According to SCAN, HfWSn2Si4O16 (P-4m2, no. 115) (remark: doubtful: it includes the strain energy of another functional's geometry) has a formation energy of -2.58 eV per atom.
According to PET-OMat-S (machine-learned potential), ordered W0.5Mo0.5 (Cmmm, no. 65) has a formation energy of 0.00 eV per atom.
According to HSE06@PBE, the (11-20) surface of Ga2AlSb3 (P3m1, no. 156) (thickness t = 4.4 Å) has an electron affinity of 3.53 eV.
At the PBE level, HfZrNiP (P21/m, no. 11) shows a density of states within about 0.2 eV of the Fermi level of 0.720 states/eV per atom.
According to PBEsol, ZrWN2O2 (Pc) has a volume of 10.9 Å³ per atom.
At the HSE06@PBE level, the (010) surface of monoclinic LiBO2 (thickness t = 10.9 Å) shows a calculated band gap of 6.92 eV. As measured, bulk LiBO2 (P21/c) has an optical gap of 7.56 eV (vacuum-UV transmission cutoff).
At the non-SCC DFTB+LJ (tight binding) level, a two-dimensional (2D) nanosheet of BN (P-6m2, no. 187) (layer count 2) shows a hole mass (harmonic mean over directions) of 0.643 m_e.
At the MACE-MPA-0 (machine-learned potential) level, Cd2SSe (R3m) shows a formation energy of -0.63 eV per atom.
According to r2SCAN+rVV10, ordered Sn0.875Ge0.125 (P-43m, no. 215) has a calculated band gap of 0.00 eV.
According to SevenNet-l3i5 (machine-learned potential), NbSiC2 (P3m1, no. 156) has a lowest optical phonon at the zone centre (negative if imaginary) of 147.4 cm⁻¹.
According to HSE06@PBE, a sheet of W4Te5Se3 has a calculated band gap of 1.74 eV.
According to PBEsol, a thin (0001)-oriented layer of Ru2Ir (thickness ≈ 13 Å, indexed as {111} in the underlying cubic cell, Ag substituted for the outermost Ru) has a work function of 4.98 eV.
At the r2SCAN level, the (110) surface of Ru2PtNi2Al5 (P4/mmm) (6.4 Å film) shows a work function of 4.76 eV.
According to PBE, VMoN2 (P-3m1, no. 164) (remark: doubtful: it includes the strain energy of another functional's geometry) has a formation energy of -0.77 eV per atom.
According to r2SCAN, a B dopant on a C site (BC) (next to 6 Ti) in Ti7WC4 (R3m, no. 160) (1 of 8 replaced) has a substitution energy of 1.37 eV.
At the r2SCAN level, the (11-20) surface of PdTeSe (P3m1, no. 156) (thickness t = 7.8 Å) shows a density of states within about 0.2 eV of the Fermi level of 0.474 states/eV per atom.
According to HSE06@PBE, the (010) surface of HfSiO4 (Cmmm, no. 65) (thickness t = 13.1 Å) has a calculated smallest direct gap of 3.492 eV.
According to rev-vdW-DF2, HfTaTe4 (P2/m) has a calculated band gap of 0.00 eV.
At the PBE level, a neutral O vacancy (site 3 of 3) in Ge3SiO8 (Immm) (36-atom cell, from the pure elements) shows a formation energy of 4.28 eV.
At the PBEsol level, the (11-20) surface of MgCdS2 (P3m1) (6.2 Å film) shows an electron affinity of 3.38 eV.
At the PBE level, the (100) surface of W3Ge2Si4 (Fmm2, no. 42) (thickness t = 9.2 Å) shows a work function of 4.40 eV.
At the PBEsol level, a sheet of Pt3TeSe5 shows a calculated band gap of 1.22 eV.
At the LDA level, a P dopant on a Ge site (PGe) (site 2 of 4) in ordered Sn0.125Si0.375Ge0.5 (P3m1, no. 156) (1 of 16 replaced) shows a lattice constant a of 3.965 Å, a lattice constant c of 13.09 Å, a mean distance from the doped site to its 4 nearest neighbours of 2.493 Å and a change in volume per atom of -0.532 %.
According to PET-OMat-S (machine-learned potential), a neutral N vacancy defect (VN) (next to 4 Nb and 2 Ta) in ordered Ta0.25Nb0.75N (P-6m2, no. 187) (24-atom simulation cell, with respect to the elemental phases) has a formation energy of 3.70 eV.